DFT results

Within HSE, a neutral N vacancy in TiVN (P3m1) (27-atom cell, from the pure elements) (remark: doubtful: it includes the strain energy of another functional's geometry) is found to have a formation energy of 4.23 eV. Within r2SCAN+SOC, RbMgBO3 (P213) is found to have a calculated widest DOS gap near the Fermi level E_F of 5.145 eV and a calculated gap between the highest occupied and lowest unoccupied levels of 5.145 eV. The (101) surface of Rb2PdBr4Cl2 (I4/mmm) (11.8 Å film) was studied in sX-LDA, where its calculated minimum direct energy gap equals 1.514 eV. Within r²SCAN, a Zr dopant on a Pt site in half-Heusler TiPtGe (F-43m) (1-in-8 replacement) is found to have a lattice parameter along the a axis of 6.023 Å, an average distance from the dopant site to its 8 nearest neighbors of 2.709 Å and a lattice volume change on a per-atom basis of 3.756 %. A Ga dopant on a Zn site (next to 3 Se and 1 Te) in monoclinic ordered ZnSe0.8Te0.2 (Cm) (1-in-15 replacement) was studied in r²SCAN, where its lattice parameter along the a axis equals 7.073 Å, its lattice parameter b equals 20.40 Å, its unit-cell parameter c equals 4.113 Å, its average distance from the dopant site to its 4 nearest neighbors equals 2.603 Å and its lattice volume change on a per-atom basis equals 1.455 %. A neutral Bi-on-Ta antisite defect in rhombohedral Ba2BiTaO6 (R-3) (40-atom host supercell) was studied in HSE (remark: doubtful), where its calculated widest DOS gap near the Fermi level E_F equals 0.865 eV. When Ba2BiTaO6 (R-3) is measured, the band gap is 3.2 eV (film, 40 nm, optical absorption). Within r²SCAN, a tetragonal Hf4MnFe3(110) slab (P4/mmm) (thickness t = 8.8 Å) is found to have an electronic density of states near the Fermi level (within about 0.2 eV) of 0.688 states/eV per atom, a spin polarization P close to the Fermi level of -30.44 % and a maximum spin magnetic moment on a single atom of 3.477 μ_B. Within TASK, tetragonal Ti2Pt2GaSb (I-42d) is found to have a reciprocal of the direction-averaged inverse hole effective mass of 0.711 m0.